Calculated properties

| formula | space group | case | functional | remark | volume [Å³ per atom] | measured |
|---|---|---|---|---|---|---|
| SnWO5 | Pmn21 | +1.5% uniaxial strain along [100] | PET-OMat-S (machine-learned potential) | doubtful | 14.6 | - |
| VMn3Na2O8 | R-3m | - | GGA-PBEsol | - | 10.7 | - |
| hexagonal diamond tin | - | - | GFN1-xTB (tight binding) | - | 34.5 | Sn (I41/amd): volume 27.06 Å³/atom (298 K, diffraction) |
| ZnMgO2 | Cm | - | GGA-PBE | - | 12.3 | - |